{"formula": "eulytite (Bi₄Si₃O₁₂)", "xc": "r2SCAN0", "remark": "doubtful: the k-points may have missed a band edge, or a crossing of bands", "calculated minimum direct energy gap [eV]": 6.487, "experiment": "optical gap 4.35 eV (single crystal, transmission cut-off wavelength)"}
{"formula": "β-Y₂Si₂O₇", "sg": "C2/m", "case": "+1.5% biaxial strain in the (001) plane", "xc": "DFT (PBEsol)", "remark": "doubtful", "reciprocal of the direction-averaged inverse hole effective mass [m₀]": 2.317}
{"formula": "MgZn₂S₃", "sg": "Cc", "xc": "DFT (LDA)", "calculated band gap Eg [eV]": 2.5}
{"formula": "Ga2SeS", "sg": "P3m1", "case": "+2% uniaxial strain along [1-100]", "xc": "PBE+D3(BJ)", "reciprocal of the direction-averaged inverse hole effective mass [m₀]": 0.285, "total energy per atom referenced to zero strain [meV atom⁻¹]": 2.439, "tension-positive uniaxial stress [GPa]": 1.797}
{"formula": "Mo₃ReS₈", "sg": "Imm2", "case": "+2% biaxial strain in the (001) plane", "xc": "DFT (LDA)", "atomic volume [Å^3/atom]": 17}
{"formula": "AuCu3-type YSn3", "sg": "Pm-3m", "xc": "DFT (LDA)", "atomic volume [Å^3/atom]": 24}
{"formula": "Na₈Fe₅O₁₀", "sg": "Cm", "xc": "PBE+U", "max. atomic spin moment ms [μB]": 3.720}
{"formula": "ScTaPd₂Pb₂", "sg": "R3m", "xc": "DFT (PBE)", "atomic volume [Å^3/atom]": 22}
{"formula": "ZrSnSe₄", "case": "two-dimensional structure, on the lattice of TiSnSe4", "xc": "DFT (PBE)", "density of states within about 0.2 eV of the Fermi energy [states/eV per atom]": 0.195}
{"formula": "InGa₅N₆", "sg": "Cm", "case": "-1% biaxial strain in the (001) plane", "xc": "DFT (PBE)", "electron effective mass [m₀]": 0.13}
{"formula": "Mg3CdZn2O6", "sg": "Cm", "case": "+3% uniaxial strain along [010], other dimensions held", "xc": "DFT (PBEsol)", "calculated minimum direct energy gap [eV]": 1.275}
{"formula": "Ba₃SrMn₄F₁₆", "sg": "Cm", "xc": "DFT (r2SCAN)", "magnetic moment per atom [μ_B/atom]": 0.0}